{"formula": "Li3Sb", "sg": "Fm-3m", "case": "at 3 GPa", "xc": "PBE+D3(BJ)", "volume [Å³ per atom]": 15.1, "experimental value": "Li3Sb (Fm-3m) at ambient pressure: volume 17.75 Å³/atom (diffraction)"}
{"formula": "4H-germanium", "xc": "LDA", "volume [Å³ per atom]": 22.3, "experimental value": "Ge (Fd-3m): volume 22.64 Å³/atom (298 K, diffraction)"}